First-principles data

PrMnSi (No. 129) was studied in MACE-MPA-0 (machine-learned potential), where its volume equals 20 Å³/atom.
Mn$_2$Fe$_4$MgZnN$_2$ (No. 139) was studied in DFT-PBEsol, where its volume equals 10 Å³/atom.
Pd$_3$Te$_4$ (No. 12) was studied in DFT-r2SCAN, where its volume equals 24 Å³/atom.
Within DFT-r2SCAN, HgInPSe (No. 160) is found to have a volume of 27 Å³/atom.
BAl$_3$Sb$_2$As$_2$ (No. 35) was studied in PET-OMat-S (machine-learned potential), where its volume equals 24 Å³/atom.
SrLaPd$_2$As$_2$ (No. 44) was studied in optPBE-vdW, where its volume equals 24 Å³/atom.
Within EAM (force field), Ag$_3$Al (No. 166) is found to have a volume of 17 Å³/atom.
PdTeO$_3$ (No. 11) was studied in r²SCAN+rVV10, where its volume equals 15 Å³/atom.
RhO2 (Pa-3) was studied in DFT-r2SCAN, where its volume equals 9 Å³/atom.
vacancy-ordered double perovskite rubidium hexabromostannate was studied in PET-OMat-S+D3(BJ) (machine-learned potential), where its volume equals 34 Å³/atom.
Within SevenNet-l3i5 (machine-learned potential), Mn$_2$CoSn (No. 216) is found to have a volume of 14 Å³/atom.
Within rigid-ion Morse (force field), Sc$_4$SiGeO$_{10}$ (No. 119) is found to have a volume of 13 Å³/atom.
CaPb$_2$SnTe$_3$S (No. 6) was studied in MACE-MPA-0 (machine-learned potential), where its volume equals 33 Å³/atom.
Sr$_2$Ca$_2$SnPb$_3$Te$_8$ (No. 12) was studied in PET-OMAD-S (machine-learned potential), where its volume equals 34 Å³/atom.
RaAgPoF (P4/nmm) was studied in DFT-PBEsol, where its volume equals 26 Å³/atom.
MgIn$_2$Y$_3$Zn$_3$ (No. 38) was studied in DFT-r2SCAN, where its volume equals 22 Å³/atom.
SrSn$_2$Te$_3$ (No. 12) was studied in r²SCAN+SOC, where its volume equals 34 Å³/atom.
copper germanium selenide (No. 36) was studied in r²SCAN+D3(BJ)-ATM, where its volume equals 21 Å³/atom. As measured, Cu2GeSe3 (Cc) has a volume of 21.48 Å³/atom (293 K, diffraction).
La$_6$SbBi$_5$ (No. 12) was studied in PET-OMAD-S (machine-learned potential) (remark: doubtful: it relaxed to a cell whose proportions differ from the given one's by over 8%), where its volume equals 36 Å³/atom.
Within DFT-PBEsol, CaNi3 (R-3m) is found to have a volume of 14 Å³/atom.
Within DFT-r2SCAN, YPdAs (No. 186) is found to have a volume of 20 Å³/atom.
Within DFT-PBEsol, Y$_2$Pt$_6$Al (No. 12) is found to have a volume of 18 Å³/atom.
Within DFT-PBEsol, Fe$_2$Co$_3$PtNi$_2$ (No. 65) is found to have a volume of 11 Å³/atom.
WIrRhAl (I4/mmm) was studied in DFT-r2SCAN, where its volume equals 14 Å³/atom.
Within DFT-r2SCAN, Pd$_2$Ni$_3$ (No. 166) is found to have a volume of 13 Å³/atom.
Within PET-MAD-S 1.6 (machine-learned potential), LaY$_5$P$_6$ (No. 12) is found to have a volume of 24 Å³/atom.
NaLi$_3$Ca$_4$Tl$_4$Sn$_4$ (No. 215) was studied in r²SCAN+D3(BJ)-ATM, where its volume equals 25 Å³/atom.
CaZnIn$_2$N$_2$ (No. 74) was studied in DFT-PBEsol, where its volume equals 16 Å³/atom.
Within DFT-PBEsol, Hf$_4$ZrCu (No. 123) is found to have a volume of 20 Å³/atom.
Within DFT-PBEsol, C14 MgIr$_2$ is found to have a volume of 16 Å³/atom. Experimentally, it has a volume of 16.17 Å³/atom (diffraction).
CsGaH$_2$ (No. 11) was studied in DFT-r2SCAN, where its volume equals 23 Å³/atom.
Ba$_2$CaB$_2$S$_6$ (No. 12) was studied in SevenNet-l3i5 (machine-learned potential), where its volume equals 25 Å³/atom.